According to r2SCAN+D4, Ta2O3Cl4 in No. 12 has a minimum optical vibrational frequency of 49 cm-1, a maximum phonon frequency ω_max at Γ (with NAC) of 957 cm-1, a total hyperbolic bandwidth of 703 cm-1 and a lowest IR-active phonon frequency of 84 cm-1.
At the GGA-PBEsol level, SrCa2Cd in No. 63 shows a volumetric mass density of 3.12 g/cm3 and a DOS at E_F of 1.08 per eV per atom.
According to a fit to the RPA's screening (on r2SCAN's bands), KCaIBr2 in No. 63 has a range-separation parameter of the model dielectric function of 1.20 Å⁻¹.
At the r2SCAN, averaged at 300 K level, NaSrP in P-62m shows an average effective mass of holes of 0.54 mₑ.
At the r2SCAN+rVV10 level, CdSiAs2 in No. 33 shows a volumetric mass density of 5.08 g/cm3, a decomposition energy ΔE_d (compound minus competing phases) of -44 meV atom⁻¹ and a crystal binding energy relative to isolated atoms of 3.25 eV/atom. Measurements on CdSiAs2 (chalcopyrite, I-42d) find a density of 5.12 g/cm³ (from lattice constants).
At the the Bethe-Salpeter equation (on r2SCAN's bands) level, anti-CdCl2-type Cs2O in No. 166 shows a Bethe-Salpeter binding energy E_b of the first singlet exciton of 0.358 eV, an energy offset ΔE of the lowest optically bright exciton from the lowest singlet state of 0.000 meV, a first bright exciton's total oscillator strength of 0.76 per nm³ and a ΔE_ST of 15.8 meV.
At the HSE level, tetragonal YNbO4 in I41/a shows a volume per atom of 12.3 A^3/atom. Measurements on YNbO4 (C2/c) find a volume of 12.22 Å³/atom (diffraction).
At the r²SCAN level, Li4CaN2 in No. 141 (remark: or more) shows an effective hole mass m_h* along the direction of largest mass of 50 mₑ.
At the GGA-PBEsol level, scheelite SmVO4 shows a volumetric mass density of 6.00 g/cm3.
According to Boltzmann equation in r2SCAN, hexagonal Y2O2S (temperature: 300) has a Tr(κ_L)/3 (r2SCAN, T = 300 K) of 15.9 W m⁻¹ K⁻¹, a lowest directional κ_L at 300 K (r2SCAN, phonon BTE) of 12.54 W m⁻¹ K⁻¹, a r2SCAN Boltzmann-transport lattice thermal conductivity anisotropy (highest/lowest direction) at 300 K of 1.40, a mean fractional phonon linewidth at T = 300 K from r²SCAN Boltzmann transport calculations of 1.1 % and a proportion of κ_L due to wave-like phonon tunnelling at 300 K (Boltzmann equation, r2SCAN) of 1 %.
According to r2SCAN+rVV10, CsTa3Te3 in No. 63 has a volumetric mass density of 7.53 g/cm3, a decomposition energy ΔE_d (compound minus competing phases) of 65 meV atom⁻¹, a crystal binding energy relative to isolated atoms of 5.27 eV/atom and a DOS at E_F of 0.40 per eV per atom.
At the r²SCAN level, Cu2CdB2O6 in No. 14 shows a maximum magnetic moment on an individual atom of 0.67 μ_B, a magnetization of 0.00 T and an energy change from FM to the most stable non-FM ordering of -12 meV per magnetic atom.
According to DD-r2SCANH with spin-orbit coupling, Ca2WO5 in No. 14 has a theoretical bandgap of 5.64 eV.
According to mBJ, NaMgAs in P4/nmm has a theoretical minimum direct gap minus fundamental gap with the modified Becke–Johnson potential of 0.00 eV.
According to GGA-PBEsol, LuAl2GeSi in P3m1 has a bulk resistivity at room temperature of 12.9 μΩ-cm.
At the r2SCAN, of the electrons alone, at long wavelengths level, BeAlF5 in No. 150 shows a linear birefringence of 0.006 and an index of refraction of 1.338.